BaGdFe2O5 (Pmma): calculated and measured properties

### Volume
| source | value | notes |
|---|---|---|
| r2SCAN+U | 13.23 Å³/atom | calculated |
| measured | 13.10 Å³/atom | diffraction |